cubic lithium antimonide, (110) surface, d_slab = 9.3 Å by HSEsol -> CBM depth below vacuum 2.7 eV; vs experiment: Li3Sb (hexagonal, P63/mmc): electron affinity = 2.9 eV (n-type)
CsAu3S2 [P-3m1] by LDA -> electron band mass 0.38 mₑ
C40 HfSn2, (0001) surface, d_slab = 10.1 Å by PBEsol -> work function Φ 4.0 eV
2H-CuScO2 [P63/mmc], (11-20) surface, 8.0 Å film by SevenNet-l3i5+D3(BJ) (machine-learned potential) -> surface energy 1.3 J m⁻²
zinc-blende gallium arsenide by HSE03 -> calculated E_g 1.2 eV; vs experiment: band gap = 1.42 eV (zincblende, 297 K, earlier measurement quoted from literature)
Ti2Nb2CN3 [I4/mmm] by r2SCAN (remark: doubtful: it includes the strain energy of another functional's geometry) -> mixing enthalpy with respect to P4/mmm TiNbN2 and P4/mmm TiNbC2 -18.09 meV per atom
TiSnGe4O12 [C2] by SevenNet-l3i5 (machine-learned potential) -> V/N 14 Å³ per atom
SiC [Cm], (010) surface, 7.2 Å film by PBEsol -> electronic DOS in a window of about ±0.2 eV centered on the Fermi energy 0.225 states/eV per atom
GeSi2N4 [I-42d], Al_Ge center, substituted fraction x = 1/4 by MACE-MPA-0 (machine-learned potential) -> ΔE_sub -1.9 eV
WSiC2 [R3m] by PET-OMat-S (machine-learned potential) (remark: without LO-TO splitting) -> highest phonon wavenumber at q = 0 (without LO–TO splitting) 759 1/cm
YInSi2O7 [C2] by PBEsol -> direction-averaged optical dielectric constant 3.380, polarization-averaged long-wavelength refractive index 1.838
Ga3PAs2 [Imm2], (010) surface, d_slab = 18.0 Å by HSE06 -> calculated minimum vertical band gap 1.822 eV
C40 tungsten disilicide, (0001) surface, d_slab = 4.4 Å by PBE -> surface energy 2.1 J m⁻²
TiHfCN [P4mm], Zr_Hf center (next to 4 C and 2 N), 12.5% Zr doping by r2SCAN+rVV10 -> electronic DOS in a window of about ±0.4 eV centered on the Fermi energy 0.246 states/eV per atom
GaAlAsSb [R3m] by PBE (remark: doubtful) -> G_H 30.23 GPa, Young's modulus E in the Hill approximation 76.05 GPa, C11 93.97 GPa, C12 33.52 GPa, C13 26.56 GPa, C33 109.8 GPa
HfNb3C4 [R-3m] by PBEsol -> electronic DOS in a window of about ±0.4 eV centered on the Fermi energy 0.321 states/eV per atom
Rb4MoS4 [P-43m] by PET-OMat-S (machine-learned potential) -> isotropic aggregate V_P 2.728 km s⁻¹, isotropic aggregate V_S 1.546 km s⁻¹, elastic Debye temperature θ_D 157.3 K
Li2TiF6 [P42/mnm], Bi substituting for Ti, 1 in 4 by r2SCAN -> ΔE_sub 8.2 eV
BaSrAl8 [C2/m], In_Al center (site 3 of 3), substituted fraction x = 1/24 by SCAN -> calculated E_gap (HOMO-LUMO) 0.000 eV
cadmium oxide [Fm-3m], (001) surface, d_slab = 7.2 Å by optB86b-vdW (remark: doubtful: it includes the strain energy of another functional's geometry) -> surface energy 0.9 J m⁻²; vs experiment: CdO (Fm-3m): mean surface energy = 0.5 J/m² (rough surface enthalpy from heat of dissolution of powder, heat of solution calorimetry)
2H-WTe2 [P63/mmc], sheet, 4 layers by HSE06@PBE -> calculated minimum vertical band gap 1.565 eV
2H-tin disulfide [P-3m1], two-dimensional crystal, N = 3 layers by vdW-DF-cx -> CBM depth below vacuum 5.3 eV; vs experiment: SnS2 (P-3m1): electron affinity = 4.2 eV
BiSbSeTe2 [R3m] by PET-OMat-S+D3(BJ) (machine-learned potential) -> G_H 22.00 GPa, Young's modulus E in the Hill approximation 56.52 GPa, C11 81.97 GPa, C12 25.84 GPa, C13 33.02 GPa, C33 52.24 GPa
molybdenum [Im-3m] by PBE -> V/N 16 Å³ per atom; vs experiment: volume = 15.58 Å³/atom (diffraction)
Pb2SSe [R-3m], (11-20) surface, 8.5 Å film by WC -> calculated minimum vertical band gap 1.210 eV; vs experiment: bulk PbS0.5Se0.5 (alloy, Fm-3m): band gap = 0.33 eV (300 K)
PdPtGeSi [Pm] by WC (remark: doubtful: it includes the strain energy of another functional's geometry) -> enthalpy of formation -0.6 eV/atom
TaNbAl6 [P4/mmm], Zn_Al center (next to 8 Al and 4 Ta), 16.7% Zn doping by PW91 -> electronic DOS in a window of about ±0.4 eV centered on the Fermi energy 0.304 states/eV per atom
SiGeO4 [Cmmm], (100) surface, d_slab = 6.1 Å by revPBE -> E_vac − E_VBM 8.0 eV
Na2CdSi [F-43m], (110) surface, d_slab = 12.3 Å by r2SCAN -> surface energy 0.4 J m⁻²
rhombohedral Sb [R-3m], (10-11) surface, 3.6 Å film by PBE -> CBM depth below vacuum 4.6 eV
WMoSe2Te2 [P3m1] by HSE06@PBE -> calculated largest gap near E_F 0.912 eV, calculated E_gap (HOMO-LUMO) 0.912 eV
Hf4Al2CN [P-3m1], neutral C_N center, 32-atom cell, chemical potentials of the pure elements by PBE -> E_f 1.2 eV